DFT results

* copper thiophosphate (P4̄3m, No. 215): DFT (PBEsol) Poisson's ratio (Hill average) 0.339, longitudinal speed of sound in a polycrystal 5.673 km/s, transverse speed of sound in a polycrystal 2.799 km/s, elastic Debye temperature 365.4 K
* zinc silicate (I4̄2m, No. 121): rigid-ion Morse (force field) (remark: without LO-TO splitting) highest zone-center phonon 879 cm⁻¹
* Mo₄TaW₃ (Pmm2, No. 25): DFT-LDA density of states within about 0.2 eV of the Fermi level 0.513 states/eV per atom
* Mn2SnSe4 (Cmmm), on the lattice of Mn2SnS4: PBEsol+SOC density of states within about 0.2 eV of the Fermi level 0.261 states/eV per atom, largest spin moment on one atom 3.907 μB, largest orbital moment on one atom, in size 0.024 μB
* As₂BrClSr₄ (P2/m, No. 10): HSE06 hybrid DFT formation energy -1.8 eV per atom
* PdPt₂Sb₂ (R3̄m, No. 166): r2SCAN meta-GGA lattice constant a 4.028 Å, lattice constant c 21.28 Å, density 12.33 g/cm³, mean distance to the nearest neighbour 2.654 Å
* BaMgSbF (P4/nmm): r2SCAN meta-GGA shear modulus (Hill average) 25.54 GPa, Young's modulus (Hill average) 63.83 GPa, elastic constant C11 92.10 GPa, elastic constant C12 17.22 GPa, elastic constant C13 30.56 GPa
* CdCo₃O₄ (P4̄m2, No. 115): PET-OMat-S (machine-learned potential) (remark: not the ground state) bulk modulus 116 GPa
* AgCa₂IO₆ (R3, No. 146), +3% axial strain in the [11̄00] direction: GW (G0W0 from HSE06) calculated band gap 3.8 eV
* O₈SSb₆ (R3̄, No. 148): DFT (PBEsol) calculated band gap 1.9 eV
* Cd₂Cs₂Po₂S (C2/m, No. 12), +3% strain along [001], no Poisson relaxation: B1WC calculated smallest direct gap 1.741 eV
* GaN₂Ti₃ (P6₃/mmc, No. 194): r2SCAN meta-GGA density of states within about 0.4 eV of the Fermi level 0.470 states/eV per atom
* ordered Ba₀.₂₅Sr₀.₇₅S (P4/mmm, No. 123): DD-r2SCANH calculated band gap 4.1 eV
* BrI₃O₂Sr₄ (Cm, No. 8): r2SCAN meta-GGA static dielectric constant 10
* Cu₃GeMg₃ (R3̄m, No. 166): AM05 density of states within about 0.2 eV of the Fermi level 0.327 states/eV per atom
* La4Se3SF4 (Fmm2): DFT (PBEsol) bulk modulus 90 GPa
* MgAg2SnSe4 (I-42m), -0.5% biaxial strain in the (100) plane: rMS-RPBEl calculated band gap 0.2 eV
* AlAuS₂ (C2/c, No. 15): PET-OMat-S (machine-learned potential) bulk modulus 72 GPa
* HHfN (F4̄3m, No. 216): DFT (PBEsol) (remark: without LO-TO splitting) highest zone-center phonon 1179 cm⁻¹
* Mo₃N₄Ru₃ (P4mm, No. 99): AM05 magnetic moment 0.0 μB per atom
* GaGeNaS₄ (I4̄, No. 82): B3LYP volume 26 Å³ per atom
* chalcopyrite BeGeN₂: DSH calculated smallest direct gap 5.114 eV; vs measured: BeGeN2 (Pmc21): band gap = 4.9 eV (powder, diffuse reflectance)
* CsRb2KS2 (P-4m2), +2.4% uniaxial strain along [100]: r2SCAN meta-GGA volume 40 Å³ per atom
* Bi₂SnZn (I4̄2d, No. 122), +1.5% strain along [001], no Poisson relaxation: r2SCAN meta-GGA density of states within about 0.2 eV of the Fermi level 0.060 states/eV per atom, energy relative to the unstrained cell 1.410 meV/atom, uniaxial stress, positive in tension 0.856 GPa
* Ga₂TaV (Amm2, No. 38), (001)-plane biaxial strain: +1.6%: r2SCAN meta-GGA lowest optical phonon at the zone centre (negative if imaginary) 73.36 cm⁻¹
* TaIrGe (F-43m), -1% biaxial strain in the (110) plane: DFT (PBEsol) calculated band gap 0.8 eV; vs measured: unstrained TaIrGe (cubic half-Heusler (LiAlSi-type), F-43m): band gap = 1.64 eV (ceramic, 300 K, UV-vis diffuse reflectance)
* ZrTiO4 (I-4m2): r2SCAN meta-GGA lowest optical phonon at the zone centre (negative if imaginary) -153.6 cm⁻¹, mean electronic relative permittivity 5.080, long-wavelength refractive index (mean over directions) 2.254, birefringence (extraordinary less ordinary index) -0.129; vs measured: ZrTiO4 (Pbcn): refractive index = 2.2 (film, at 500 nm)
* AgBaMg (I4/mmm, No. 139): HSEsol density of states within about 0.2 eV of the Fermi level 0.581 states/eV per atom
* MoN₆Zr₅ (P3̄m1, No. 164): r2SCAN meta-GGA volume 12 Å³ per atom
* TaCr (Pm-3m): HSE06 hybrid DFT density of states within about 0.2 eV of the Fermi level 0.710 states/eV per atom, mean Fermi velocity 7.165 10⁵ m/s
* α-gallium nitride, applied [112̄0]–[11̄00] shear of +2.25%: GFN1-xTB (tight binding) energy relative to the unstrained cell 1.135 meV/atom, shear stress 1.247 GPa
* CuHfInPd (F4̄3m, No. 216): DFT (PBEsol) bulk modulus 152 GPa